GGA-PBEsol predicts that a N dopant on an O site (site 3 of 4) in lithium zinc germanate (space group Pc) (12.5% N) has a theoretical widest gap near the Fermi level of 1.946 eV and a theoretical gap between filled and empty levels of 0.416 eV. HSE06@PBE predicts that a neutral Si interstitial in beta-Si3N4 (space group P63/m) (28-atom cell) has a theoretical widest gap near the Fermi level of 2.116 eV and a theoretical gap between filled and empty levels of 1.881 eV. Experiment gives undoped Si3N4 (amorphous) a band gap of 5.0 eV (stoichiometric). GGA-PBEsol gives ordered MoS0.5SeTe0.5 (space group P3m1) a theoretical widest gap near the Fermi level of 0.341 eV and a theoretical gap between filled and empty levels of 0.341 eV. revTPSS gives a neutral vacant Br site in B1 silver(I) bromide (32-atom cell) a theoretical widest gap near the Fermi level of 1.319 eV and a theoretical gap between filled and empty levels of 0.000 eV. In the lab, undoped AgBr (Fm-3m) shows a band gap of 2.5 eV (powder, UV-vis diffuse reflectance).